First-principles data

According to r2SCAN, Sb (space group Pm-3m) has a volume of 29.6 Å³ per atom. In the lab, it shows a volume of 31.55 Å³/atom (diffraction).
At the r2SCAN level, YLaMgO$_{4}$ (space group I4mm) (P = 4 GPa) (remark: doubtful) shows a hole mass (harmonic mean over directions) of 1.718 m_e.